Calculations on Pb$_4$SnSe$_3$Te$_2$ [#8] with HSE06 yield a theoretical smallest direct gap of 0.796 eV.
With HSEsol, we obtain for bismuth tellurochloride [#186] a theoretical smallest direct gap of 1.734 eV. In the lab, it shows a band gap of 0.77 eV (an absorption edge that doping may raise slightly, at 5 K, by infrared transmission, on thin flakes).